formula & space group & system & method & remark & result & expt. \\
\hline
Pd₇PbP₂ & I4/mmm, No. 139 & +2.4% biaxial strain parallel to (001) & r²SCAN & doubtful & electronic DOS in a window of about ±0.2 eV centered on the Fermi energy 0.486 states/eV per atom & - \\
Mo₅Ga₂C₃ & R3̄m, No. 166 & - & GGA-PBEsol & - & electronic DOS in a window of about ±0.2 eV centered on the Fermi energy 0.625 states/eV per atom & - \\
Y2PdMn3In4 & P-4m2 & - & AM05 & - & electronic DOS in a window of about ±0.2 eV centered on the Fermi energy 0.815 states/eV per atom; spin polarisation in the vicinity of the Fermi level -20.94 %; largest atomic spin magnetic moment 3.776 Bohr magnetons & - \\
Zr₅MoCu₂ & I4/mmm, No. 139 & in the Ti₅MoCu₂ lattice & OFR2 & - & electronic DOS in a window of about ±0.2 eV centered on the Fermi energy 0.900 states/eV per atom & - \\
CoNi₃ & I4/mmm, No. 139 & - & HSE & - & electronic DOS in a window of about ±0.2 eV centered on the Fermi energy 0.412 states/eV per atom; spin polarisation in the vicinity of the Fermi level -49.42 %; largest atomic spin magnetic moment 2.085 Bohr magnetons & CoNi3 (alloy, Fm-3m): ordered moment = 1.9 μB (for Co, neutron diffuse scattering) \\
ZrV2C & Cmcm & - & v2-sregTM & - & electronic DOS in a window of about ±0.2 eV centered on the Fermi energy 0.737 states/eV per atom & - \\
FeCo₅Al₄ & P4/mmm, No. 123 & - & PBEsol+SOC & - & electronic DOS in a window of about ±0.2 eV centered on the Fermi energy 0.445 states/eV per atom; largest atomic spin magnetic moment 2.758 Bohr magnetons; largest magnitude of the atomic orbital moment μL 0.051 Bohr magnetons & - \\
AlV4Mo5 & P4/mmm & - & r²SCAN & - & electronic DOS in a window of about ±0.2 eV centered on the Fermi energy 1.003 states/eV per atom & - \\
Mn2CuNiSe4 & P-42m & - & r²SCAN & doubtful & electronic DOS in a window of about ±0.2 eV centered on the Fermi energy 0.246 states/eV per atom; spin polarisation in the vicinity of the Fermi level 100 %; largest atomic spin magnetic moment 4.057 Bohr magnetons & - \\
FeMo & P4/nmm, No. 129 & - & HSE & not the ground state & electronic DOS in a window of about ±0.2 eV centered on the Fermi energy 0.464 states/eV per atom; spin polarisation in the vicinity of the Fermi level -22.13 %; largest atomic spin magnetic moment 3.049 Bohr magnetons & - \\
Mg₄CuGa & I422, No. 97 & under 8 GPa pressure & mBEEF & - & electronic DOS in a window of about ±0.2 eV centered on the Fermi energy 0.344 states/eV per atom & - \\
MgZnSiAl2 & I4mm & - & r2SCAN+SOC & - & electronic DOS in a window of about ±0.2 eV centered on the Fermi energy 0.292 states/eV per atom & - \\
ThPb & I4₁/amd, No. 141 & - & WC & - & electronic DOS in a window of about ±0.2 eV centered on the Fermi energy 1.066 states/eV per atom; mean magnitude of the group velocity on the Fermi surface 3.715 10⁵ m/s & - \\
PdNb₂Se₆ & - & freestanding sheet, in the PdNb₂S₆ lattice & DFT-LDA & - & electronic DOS in a window of about ±0.2 eV centered on the Fermi energy 0.222 states/eV per atom & - \\
ScAuSn & P6̄m2, No. 187 & - & OFR2 & - & electronic DOS in a window of about ±0.2 eV centered on the Fermi energy 0.483 states/eV per atom; mean magnitude of the group velocity on the Fermi surface 5.197 10⁵ m/s; relative energy E_rel (reference: P6̄2m structure) 9.02 meV per atom & - \\
PdAu₂In & P3m1, No. 156 & -2.25% strain along [112̄0], no Poisson relaxation & r²SCAN & - & electronic DOS in a window of about ±0.2 eV centered on the Fermi energy 0.343 states/eV per atom; mean magnitude of the group velocity on the Fermi surface 7.835 10⁵ m/s; E_strain 3.042 meV per atom; uniaxial stress σ (positive in tension) -2.580 GPa & - \\
TaRuCoAl & Pmmm, No. 47 & - & AM05 & - & electronic DOS in a window of about ±0.2 eV centered on the Fermi energy 0.673 states/eV per atom; mean magnitude of the group velocity on the Fermi surface 3.142 10⁵ m/s; spin polarisation in the vicinity of the Fermi level 30.07 %; largest atomic spin magnetic moment 0.498 Bohr magnetons & - \\
TiPt₂Al & P4/mmm, No. 123 & - & LAK & - & electronic DOS in a window of about ±0.2 eV centered on the Fermi energy 0.718 states/eV per atom; mean magnitude of the group velocity on the Fermi surface 3.650 10⁵ m/s & - \\
MoCo₇ & Pmmm, No. 47 & in the FeCo₇ lattice & r²SCAN & - & electronic DOS in a window of about ±0.2 eV centered on the Fermi energy 0.822 states/eV per atom; spin polarisation in the vicinity of the Fermi level -40.12 %; largest atomic spin magnetic moment 1.922 Bohr magnetons & - \\
Ga3AlNAs3 & P3m1 & - & HSE & - & electronic DOS in a window of about ±0.2 eV centered on the Fermi energy 0.037 states/eV per atom & - \\
PdAu₂Sn₄ & R3̄m, No. 166 & - & optB88-vdW & - & electronic DOS in a window of about ±0.2 eV centered on the Fermi energy 0.427 states/eV per atom & - \\
FeCoAl₂ & P4/mmm, No. 123 & - & GGA-PBEsol & - & electronic DOS in a window of about ±0.2 eV centered on the Fermi energy 0.725 states/eV per atom; mean magnitude of the group velocity on the Fermi surface 2.884 10⁵ m/s; spin polarisation in the vicinity of the Fermi level -59.79 %; VRH shear modulus G 116.6 GPa; E_VRH 290.8 GPa; stiffness matrix element C11 291.3 GPa & - \\
CaVIrGe2 & I-4m2 & - & HISS & - & electronic DOS in a window of about ±0.2 eV centered on the Fermi energy 0.279 states/eV per atom; spin polarisation in the vicinity of the Fermi level 14.49 %; largest atomic spin magnetic moment 2.131 Bohr magnetons & - \\
NpCuPO & P4/nmm, No. 129 & +2.4% strain along [001], no Poisson relaxation & r²SCAN & - & electronic DOS in a window of about ±0.2 eV centered on the Fermi energy 0.482 states/eV per atom; spin polarisation in the vicinity of the Fermi level 89.09 %; largest atomic spin magnetic moment 3.188 Bohr magnetons & - \\
ZrW2SeS5 & Cm & on the lattice of ZrHf2SeS5 & r2SCAN+rVV10 & - & electronic DOS in a window of about ±0.2 eV centered on the Fermi energy 0.700 states/eV per atom & - \\
CoAl & R3̄m, No. 166 & - & DFT-LDA & - & electronic DOS in a window of about ±0.2 eV centered on the Fermi energy 0.914 states/eV per atom; mean magnitude of the group velocity on the Fermi surface 3.374 10⁵ m/s; spin polarisation in the vicinity of the Fermi level -29.14 %; largest atomic spin magnetic moment 0.635 Bohr magnetons; relative energy E_rel (reference: P213 structure) 205.1 meV per atom & - \\
CaBi₂NbO₆ & R3, No. 146 & - & vdW-DF2 & - & electronic DOS in a window of about ±0.2 eV centered on the Fermi energy 0.232 states/eV per atom & - \\
ZrSe₃ & Cmcm, No. 63 & under 1 GPa pressure & rev-vdW-DF2 & - & electronic DOS in a window of about ±0.2 eV centered on the Fermi energy 0.203 states/eV per atom & - \\
Cu₂NiSn & R3m, No. 160 & - & HSE & - & electronic DOS in a window of about ±0.2 eV centered on the Fermi energy 0.320 states/eV per atom & - \\
FeSi-type PtAl & - & uniaxial [001] strain of -2.4% & WC & - & electronic DOS in a window of about ±0.2 eV centered on the Fermi energy 0.199 states/eV per atom & - \\
Ta2W2Ir & I4/mmm & - & optB88-vdW & - & electronic DOS in a window of about ±0.2 eV centered on the Fermi energy 0.733 states/eV per atom & - \\
SrTaO₃ & I4/mcm, No. 140 & - & HSE12s & - & electronic DOS in a window of about ±0.2 eV centered on the Fermi energy 0.203 states/eV per atom & - \\